Calculated properties

compound, symmetry, case, experimental value, functional, remark, result
TaZrTe4, P2/m, -, -, PBE+D3(BJ), -, formation energy -0.6 eV atom⁻¹
InAlNSb, R3m, at 4 GPa, -, DFT-LDA, doubtful, Fermi-surface average of vF 5.251 10⁵ m/s
K2HgO2, I4/mmm, -3% biaxial strain in the (110) plane, unstrained K2HgO2 (I4/mmm): volume = 21.47 Å³/atom (diffraction), GGA-PBE, -, cell volume per atom 21 Å³ per atom
Ge3Si3N8, Pm, -, -, PET-MAD-S 1.6+D3(BJ) (machine-learned potential), -, cell volume per atom 11 Å³ per atom
Mg2SnS4, Pnma, -, -, GGA-PBE, -, harmonic mean of the directional hole effective masses 0.742 m_0
Al₂GaP₂As, "P3m1, No. 156", -, -, GGA-PBEsol, -, formation energy -0.5 eV atom⁻¹
Hf₂ZrCN₂, "P-3m1, No. 164", "under uniaxial strain of +3% in the [0001] direction, other dimensions fixed", -, GGA-PBE, -, "near-Fermi-level density of states (DOS, window half-width ≈ 0.2 eV) 0.269 states/eV per atom"
La₂YAl₃O₉, "P-3m1, No. 164", -, -, GGA-PBE, -, calculated min. direct gap 3.496 eV